DFT results

2H-AlN (101̄0) surface, film thickness 8.1 Å / DFT-LDA / calculated Eg^dir 2.576 eV [measured: bulk AlN (hexagonal, P63mc): band gap 6.28 eV (0 K)]
diamond cubic Si (001) surface, H-terminated 6.8 Å slab / GGA-PBE / calculated Eg^dir 1.693 eV [measured: bulk Si (Fd-3m): smallest direct gap 3.4 eV (300 K)]
Mg3Zn2HgO6 (C2), (100) surface, 14.7 Å film / PBE0+D4 / calculated Eg^dir 3.424 eV
4H-SiC (101̄0) surface, H-terminated 5.3 Å slab / GGA-PBE / calculated Eg^dir 3.161 eV [measured: bulk SiC (3C, F-43m): smallest direct gap 6.0 eV (298 K)]
Al2B3P5 (Cm), (010) surface, 6.8 Å film / HSE06@PBE / calculated Eg^dir 1.577 eV
ScGeSbTe4 (R3m), sheet, 1 layer / rev-vdW-DF2 (remark: doubtful: the k-points may have missed a band edge, or a crossing of bands) / calculated Eg^dir 0.451 eV
cotunnite-type CaH2 (Pnma) / WC / calculated Eg^dir 3.593 eV
α-PbO2-type GeO₂ (001) surface, film thickness 4.8 Å / PBE0@PBE / calculated Eg^dir 5.490 eV [measured: bulk GeO2 (rutile, P42/mnm): band gap 4.6 eV (single crystal, spectroscopic ellipsometry)]